Computed values

Crystal  Symmetry  System  Method  Remark  Result  expt.
rock-salt TiN  Fm-3m  (001) surface, 8.5 Å film  LDA (VWN)  doubtful: it includes the strain energy of another functional's geometry  surface energy 1.8 J/m²  -
orthorhombic ordered W₀.₅Mo₀.₅Se₂  Pmma, orthorhombic  iodine on the selenium site (I_{Se}) (next to 2 Mo and 1 W), sublattice concentration 1/16  MACE-MPA-0+D3(BJ) (machine-learned potential)  -  substitution energy 0.8 eV  -
orthorhombic SnSi₂CGe₂  Imm2, orthorhombic  -  DFT (LDA)  -  volume 18 Å³ per atom  -
rhombohedral BaAl₂TiO₆  R3̄, rhombohedral  nickel on the aluminum site (Ni_{Al}), sublattice concentration 1/8  DFT-PBE  -  computed widest gap near the Fermi level 1.034 eV; computed gap between filled and empty levels 0.000 eV  -
monoclinic TiGe₂O₆(001) surface  C2, monoclinic  film 5.9 angstroms in thickness  optB88-vdW  -  electron affinity 5.3 eV  -
α-Co(0001) surface  P6₃/mmc, hexagonal  film 15.9 angstroms in thickness  LDA (VWN)  -  computed band gap 0.0 eV  bulk Co (P63/mmc): band gap = 0 eV (a metal, no gap)
hexagonal BeF₂  P6₂22, hexagonal  -  DFT-r2SCAN  -  computed widest gap near the Fermi level 8.939 eV; computed gap between filled and empty levels 8.939 eV  -
Y2Al3GaN6  P1  -  PET-OMat-S (machine-learned potential)  -  transverse speed of sound in a polycrystal 4.104 km/s; elastic Debye temperature 582.5 K  -